Calculated properties

Sc2Bi2Sb2Te9 (space group Cm), at 2 GPa / rev-vdW-DF2 / average volume per atom 31.0 Å³/atom
tetragonal Mg2AuInS4 (space group I-42m, No. 121), +3% (001) biaxial strain / DFT (r2SCAN) / average volume per atom 23.6 Å³/atom
PX-phase PbTiO3 (space group I4/m, No. 87), external pressure of 5 GPa / PET-MAD-S 1.6 (machine-learned potential) / average volume per atom 13.7 Å³/atom [observed: PbTiO3 (I4/m) at ambient pressure: volume = 14.65 Å³/atom (293 K, diffraction)]
monoclinic Nb2Ru7Co3 (space group Pm, No. 6) / DFT (PBEsol) / average volume per atom 13.2 Å³/atom